Simulation summary

A neutral In-on-Ga antisite (site 2 of 7) in InGa7As8 [Pm] (32-atom cell) was studied in HSE06 hybrid DFT, where its calculated max. energy gap near E$_F$ equals 1.107 eV and its calculated gap between the highest occupied and lowest unoccupied levels equals 1.107 eV. Within r2SCAN+rVV10, an arsenic-on-tellurium substitution in Mg$_2$AgAlTe$_4$ [I-42m, No. 121] (1 of 20 replaced) is found to have a calculated max. energy gap near E$_F$ of 2.138 eV and a calculated gap between the highest occupied and lowest unoccupied levels of 0.000 eV. A vanadium-on-titanium substitution in LiNbO3-type MgTiO$_3$ (1 of 8 replaced) was studied in HSE06 hybrid DFT (remark: doubtful), where its calculated max. energy gap near E$_F$ equals 2.569 eV. In the lab, undoped MgTiO3 (geikielite, R-3) shows a band gap of 3.7 eV. Within DFT-LDA, Ca$_2$PbI$_6$ [P-31m, No. 162] is found to have a calculated max. energy gap near E$_F$ of 3.172 eV and a calculated gap between the highest occupied and lowest unoccupied levels of 3.172 eV. ZrV$_2$O$_7$ [Pa-3, No. 205] was studied in vdW-DF-cx, where its calculated max. energy gap near E$_F$ equals 2.603 eV and its calculated gap between the highest occupied and lowest unoccupied levels equals 2.603 eV. Experiment gives it an optical gap of 2.05 eV (ceramic, 298 K, UV-vis absorption). A neutral phosphorus vacancy (site 5 of 7) in In$_4$Al$_3$P$_7$ [R3m, No. 160] (supercell of 42 atoms) was studied in HSE12s (remark: doubtful), where its calculated max. energy gap near E$_F$ equals 0.304 eV, its total spin magnetic moment of the cell equals 0.500 μB and its maximum atom-resolved spin moment equals 0.036 μB. Within GAM, AgVO$_3$ [C2/c, No. 15] (remark: doubtful: this method may have relaxed the cell to another structure than the given one) is found to have a calculated max. energy gap near E$_F$ of 2.311 eV and a calculated gap between the highest occupied and lowest unoccupied levels of 2.311 eV. Within DFT-LDA, ordered Ge$_{0.8}$Si$_{0.2}$ [Cm, No. 8] is found to have a calculated max. energy gap near E$_F$ of 0.303 eV and a calculated gap between the highest occupied and lowest unoccupied levels of 0.303 eV. Experimentally, Ge0.8Si0.2 (diamond, random alloy, Fd-3m) has a band gap of 0.85 eV (300 K). Within HSE06 hybrid DFT, Sb substituting for Ge in SrZrGe2O7 [C2] (1 in 6) is found to have a calculated max. energy gap near E$_F$ of 2.276 eV, a calculated gap between the highest occupied and lowest unoccupied levels of 1.715 eV, a total spin magnetic moment of the cell of 1 μB and a maximum atom-resolved spin moment of 0.189 μB. Within HSE06 hybrid DFT, a neutral Si vacancy (site 2 of 2) in Mg3Y2Si3N8 [Pm] (32-atom cell) is found to have a calculated max. energy gap near E$_F$ of 0.794 eV, a calculated gap between the highest occupied and lowest unoccupied levels of 0.000 eV, a total spin magnetic moment of the cell of 4 μB and a maximum atom-resolved spin moment of 0.657 μB. A mercury-on-gallium substitution (site 2 of 2) in Ga$_2$Al$_3$BN$_6$ [R3, No. 146] (1 of 8 replaced) was studied in HSE06 hybrid DFT, where its calculated max. energy gap near E$_F$ equals 3.379 eV, its calculated gap between the highest occupied and lowest unoccupied levels equals 0.250 eV, its total spin magnetic moment of the cell equals 1 μB and its maximum atom-resolved spin moment equals 0.168 μB. A niobium-on-selenium substitution in beta-InSe [P6$_3$/mmc, No. 194] (1 of 16 replaced) was studied in B1WC (remark: doubtful), where its calculated max. energy gap near E$_F$ equals 0.553 eV and its calculated gap between the highest occupied and lowest unoccupied levels equals 0.553 eV. Experiment gives undoped InSe (P63/mmc) a band gap of 1.34 eV (single crystal, 17 K, optical absorption edge).